Calculated properties

ordered Mg0.875Hg0.125O in Pmmm
functional: MVS
CBM effective mass: 0.41 m_e

cubic perovskite barium ruthenium trioxide in Pm-3m
functional: LDA (VWN)
remark: doubtful
magnetic moment: 0.1 μB per atom
measured: saturation moment per atom = 0.16 μB (3C cubic perovskite)

CuRh2Si2 in P4/mbm
functional: GGA-PBEsol
electronic DOS in a window of about ±0.2 eV centered on the Fermi energy: 0.215 states/eV per atom
polycrystalline shear modulus in the Voigt-Reuss-Hill approximation: 67.92 GPa
isotropic Young's modulus in the Voigt–Reuss–Hill (VRH) scheme: 184.6 GPa
elastic stiffness constant C11: 277.7 GPa
elastic stiffness constant C12: 211.2 GPa
elastic stiffness constant C13: 147.0 GPa

Na2POF5 in Imm2
functional: PBEsol+U
CBM effective mass: 0.60 m_e

ordered Sn0.125Ge0.625Si0.25 in Cmm2, biaxial ε_∥ = +4.5%, (001) plane
functional: GFN1-xTB (tight binding)
remark: without LO-TO splitting
top zone-centre optical mode: 312 cm-1

InIrZrMg in F-43m
functional: HSE06
heat of formation: -0.6 eV per atom

Mn3Mg3Se4Te2 in P3m1, biaxial ε_∥ = +1%, (0001) plane
functional: v2-sregTM
remark: not the ground state
magnetic moment: 1.2 μB per atom

CsAg2YCl6 in R-3
functional: r²SCAN
remark: without LO-TO splitting
top zone-centre optical mode: 253 cm-1

CsZnAgSe2 in Cmme
functional: LDA
volume per atom: 27 Å^3/atom

pseudocubic Si3P4 in P-43m
functional: LDA
remark: doubtful: it includes the strain energy of another functional's geometry
heat of formation: -0.1 eV per atom

CuIn4AlSe8 in P-42m
functional: GGA-PBEsol
elastic stiffness constant C33: 47.29 GPa
elastic stiffness constant C44: 24.99 GPa
Poisson's ratio from the Hill-averaged bulk and shear moduli: 0.272
aggregate compressional wave velocity V_P: 3.289 km/s
S-wave velocity of the polycrystalline material: 1.841 km/s
Debye temperature from elastic constants: 204.4 K

Cu5Pt in P4/mmm
functional: GGA-PBEsol
electronic DOS in a window of about ±0.2 eV centered on the Fermi energy: 0.356 states/eV per atom
intraband plasma frequency ω_p (isotropic average): 6.976 eV
free-carrier plasma energy in the ab plane: 7.013 eV
intraband plasma energy for polarisation parallel to the c axis: 6.902 eV
direction-averaged ρλ: 8.472 10⁻¹⁶ Ω m²
ab-plane ρ × λ: 8.027 10⁻¹⁶ Ω m²